DFT results

PtF4 (Fdd2), (110) surface, 6.8 Å film; GGA-PBE; average nearest-neighbor distance ⟨dNN⟩ 1.919 Å; extent of the slab's atomic coordinates along the surface normal 6.094 Å; minimum interatomic distance 1.870 Å
WC-type MoN(11-20) surface, 12.8-Å-thick slab; GGA-PBEsol; surface formation energy 2.25 J/m^2
Na3As-type Na₃Sb(10-10) surface, 13.9-Å-thick slab; GGA-PBE; average nearest-neighbor distance ⟨dNN⟩ 3.004 Å; extent of the slab's atomic coordinates along the surface normal 12.25 Å; minimum interatomic distance 2.877 Å
HfZr₂TiO₈ (I-4, tetragonal), V_Zr[0] center (4-fold site), 24-atom host supercell; GGA-PBEsol; calculated max. energy gap near EF 2.971 eV; calculated E_gap (HOMO-LUMO) 2.971 eV
HfWCo₂Si₂(010) surface (Pmc2₁, orthorhombic), 21.2-Å-thick slab; LDA (remark: doubtful: it includes the strain energy of another functional's geometry); surface formation energy 3.25 J/m^2
MgCd₃Zn₄O₈ (Cm, monoclinic), Cu_Zn center (site 1 of 3), Cu doping level: 25%; r2SCAN+D3(BJ)-ATM; calculated max. energy gap near EF 0.460 eV; calculated E_gap (HOMO-LUMO) 0.460 eV
RuNi2Al3 (Cmmm); PET-OMat-S (machine-learned potential) (remark: without LO-TO splitting); ω_max(Γ) 382 cm^-1
Cu2WS4 (P-42m), sheet, 1 layer; PBE+D3(BJ); CBM depth below vacuum 4.05 eV
Li₄Cl₃F (Pm-3m, cubic); r2SCAN+D3(BJ)-ATM; volume per atom 14.6 Å³/atom
Pb3Ti2SnO9 (Cmm2), neutral O vacancy (next to 2 Ti), 30-atom cell, from the pure elements; r²SCAN (remark: doubtful: it includes the strain energy of another functional's geometry); formation energy 5.28 eV
alpha-PbO2-type SnO₂(001) surface (Pbcn, orthorhombic), 7.9-Å-thick slab; LDA; calculated minimum vertical band gap 0.597 eV [experiment: SnO2 (Pbcn): band gap = 3.74 eV (film, optical transmission)]
Cd₄SSeTe₂ (Pmm2, orthorhombic); LAK; hole conductivity effective mass (directional harmonic mean) 0.271 m_0
AgBiOTe(100) surface (P4/nmm, tetragonal), 8.1-Å-thick slab; GGA-PBE (remark: doubtful: it includes the strain energy of another functional's geometry); surface formation energy 0.40 J/m^2
InGaS₃ (R32, rhombohedral), In_Ga[0] center, 30-atom host supercell; AM05 (remark: doubtful: the k-points may have missed a band edge, or a crossing of bands); calculated max. energy gap near EF 0.623 eV; calculated E_gap (HOMO-LUMO) 0.623 eV [experiment: undoped InGaS3 (P61): band gap = 2.73 eV (imaging spectroscopic ellipsometry)]
Hf2CN (C2/m); GGA-PBE; density of states within about 0.4 eV of the Fermi energy 0.308 states/eV per atom
Co₂AlPb₂(10-10) surface (P-3m1, trigonal), 6.9-Å-thick slab; RPBE; density of states within about 0.2 eV of the Fermi energy 0.981 states/eV per atom
epsilon-Hf₃N₂(11-20) surface, 11.2-Å-thick slab; rev-vdW-DF2; vacuum work function 3.36 eV
Ta₂O₅(010) surface (Pmmn, orthorhombic), 19.5-Å-thick slab; PBE0@PBE; ionization energy 7.20 eV
In2AlP2Sb (I4mm); GGA-PBE; volume per atom 23.7 Å³/atom
LiAlPI(11-20) surface (R3m, rhombohedral), 6.3-Å-thick slab; LDA (remark: doubtful: the cells may differ in a second way, such as a distortion that only some of them made, so their differences needn't come from the stated change); surface formation energy -0.13 J/m^2
LuNbO₄(001) surface (P2₁, monoclinic), 10.7-Å-thick slab; GGA-PBE; average nearest-neighbor distance ⟨dNN⟩ 2.008 Å; extent of the slab's atomic coordinates along the surface normal 9.597 Å; minimum interatomic distance 1.903 Å
Cs₂Hg₂Sb₂SeS₅ (Cm, monoclinic); HSE06@PBE; calculated E_gap 1.84 eV
Au₂CuIn (P4/mmm, tetragonal), In_Au[0] center, +1% biaxial strain in the (001) plane, 32-atom supercell; GGA-PBE; avg. 1NN radial relaxation around the defect (+ outward, − inward) 0.034 Å; max. displacement of host atoms 0.156 Å
C (R-3m, rhombohedral), 2D slab, layer count 5; rev-vdW-DF2; average nearest-neighbor distance ⟨dNN⟩ 1.424 Å; distance between the outermost atomic planes 13.60 Å; average spacing between adjacent layers 3.400 Å
Ge₂PbC₃ (P3m1, trigonal), B_Ge center (site 2 of 2), on 1 of 8 sublattice sites; WC; density of states within about 0.4 eV of the Fermi energy 0.104 states/eV per atom
GaAlAsSb(11-20) surface (P3m1, trigonal), 10.6-Å-thick slab; GGA-PBE; ionization energy 4.87 eV
Nb, (001)-cut slab, ca. 10 Å thick, outermost niobium exchanged for titanium; GGA-PBEsol; calculated E_gap 0.00 eV
PdNi₂ (P-3m1, trigonal); EAM (force field); volume per atom 12.5 Å³/atom
InGa₂Al₃N₆ (Cm, monoclinic), In_Ga[0] center (site 2 of 2), 36-atom host supercell; HSE06@PBE; calculated max. energy gap near EF 3.129 eV; calculated E_gap (HOMO-LUMO) 3.129 eV
Sn₂SbBr (R-3m, rhombohedral); PBE0; calculated E_gap 0.64 eV
corundum V₂O₃(0001) surface (R-3c, rhombohedral), 4.7-Å-thick slab; GGA-PBEsol; magnetic moment 0.78 μ_B/atom
zinc-blende TiC(110) surface (F-43m, cubic), 8.3-Å-thick slab; PET-OMAD-S (machine-learned potential); surface formation energy 1.96 J/m^2 [experiment: TiC (Fm-3m): mean surface energy = 1.19 J/m² (polycrystal)]